Calculated properties

Formula & Symmetry & experiment & Functional & Result \\
\hline
monoclinic copper germanium sulfide & Cc, #9 & band gap 1.59 eV (exciton photoluminescence) & DFT-HSE06 & theoretical least direct gap 1.20 eV; theoretical band gap with spin-orbit coupling 1.19 eV \\
CaIn$_2$Pd & Cmcm, #63 & - & DFT-r2SCAN & resistivity at 300 K 15.8 μΩ cm \\